{"formula": "NiS₂O₆F₂", "sg": "#147", "xc": "r2SCAN+U+rVV10", "cell volume per atom [Å3/atom]": 12.6}
{"formula": "Sc₂NiAl", "sg": "#225", "xc": "r2SCAN", "cell volume per atom [Å3/atom]": 17.7}
{"formula": "Rb₂BaGeTe₄", "sg": "#121", "xc": "r2SCAN+rVV10", "cell volume per atom [Å3/atom]": 38.4}
{"formula": "La₄TiNb₃VO₁₅", "sg": "#12", "xc": "r2SCAN", "cell volume per atom [Å3/atom]": 13.1}
{"formula": "Sr₂VWO₆", "sg": "#123", "xc": "r2SCAN", "cell volume per atom [Å3/atom]": 12.2}
{"formula": "Hf₂TiNb₃O₉N₃", "sg": "#4", "xc": "HSEsol", "cell volume per atom [Å3/atom]": 10.6}
{"formula": "MgAl₂GeN₄", "sg": "#31", "xc": "HSE06", "cell volume per atom [Å3/atom]": 11.0}
{"formula": "Li2Ca4SbAsO2", "sg": "P4/mmm", "xc": "r2SCAN+rVV10", "cell volume per atom [Å3/atom]": 18.6}
{"formula": "Ca₃B₇C₁₁", "sg": "#38", "xc": "r2SCAN", "cell volume per atom [Å3/atom]": 11.6}
{"formula": "Ni₂Cu₂H₃", "sg": "#65", "xc": "r2SCAN", "cell volume per atom [Å3/atom]": 7.2}
{"formula": "SiO(O₂)", "sg": "#15", "lab value": "SiO(O2) (P-1): volume 14.33 Å³/atom (diffraction)", "xc": "r2SCAN", "cell volume per atom [Å3/atom]": 16.2}
{"formula": "MgMnVF6", "sg": "P42nm", "xc": "r2SCAN+U", "cell volume per atom [Å3/atom]": 12.2}
{"formula": "Sc₂GaN", "sg": "#194", "xc": "PBEsol", "cell volume per atom [Å3/atom]": 15.4}
{"formula": "Ca₃NdO₄", "sg": "#166", "xc": "r2SCAN", "cell volume per atom [Å3/atom]": 14.3}
{"formula": "ThMn₃NiP₁₂", "sg": "#148", "xc": "r2SCAN", "cell volume per atom [Å3/atom]": 14.3}
{"formula": "Li₂Y₂MgHfZr₃N₈", "sg": "#156", "xc": "PBEsol", "cell volume per atom [Å3/atom]": 11.6}